DFT results

MACE-MPA-0+D3(BJ) (machine-learned potential) run on TiSnBa2O6 [No. 38], neutral Ba vacancy, 30-site supercell, all Δμ = 0 relative to the elemental phases finished: formation energy = 8.93 eV
PET-MAD-S 1.6 (machine-learned potential) run on HfSeTe, neutral Te on the Se site in a sheet, 36-site supercell, all Δμ = 0 relative to the elemental phases finished: formation energy = 0.77 eV
DFT-PBEsol run on Sn3TiS6Se2 [No. 8], substitutional As on the Se site (next to 2 Sn and 1 Ti), site fraction 1/4 finished: lattice constant a = 12.08 Å, lattice constant b = 7.554 Å, lattice constant c = 7.180 Å, mean distance from the doped site to its 3 nearest neighbours = 2.761 Å, change in volume per atom = -1.036 %
DFT-r2SCAN run on GeSb2Te4 [R-3m], (10-11) surface, 7.6 Å film finished: work function = 4.92 eV
HSE06@PBE run on alpha-stannous selenide [No. 62], 2D form, number of layers: 1 (remark: doubtful: the k-points may have missed a band edge, or a crossing of bands) finished: electron affinity = 3.14 eV [expt.: SnSe (orthorhombic (GeS-type, Pnma)): electron affinity 4.03 eV ((100) face, photoemission plus optical absorption)]
DFT-PBEsol run on NbAs [I41md] finished: volume = 17.2 Å³/atom [expt.: volume 17.39 Å³/atom (diffraction)]
PW91 run on (0 0 1)-oriented rock-salt columbium carbide surface [No. 225], film 9.0 angstroms in thickness (remark: doubtful: it includes the strain energy of another functional's geometry) finished: surface energy = 1.41 J/m2 [expt.: NbC (Fm-3m): mean surface energy 2.35 J/m²]
WC run on vanadium(III) nitride [No. 194] finished: density of states within about 0.4 eV of the Fermi level = 0.474 states/eV per atom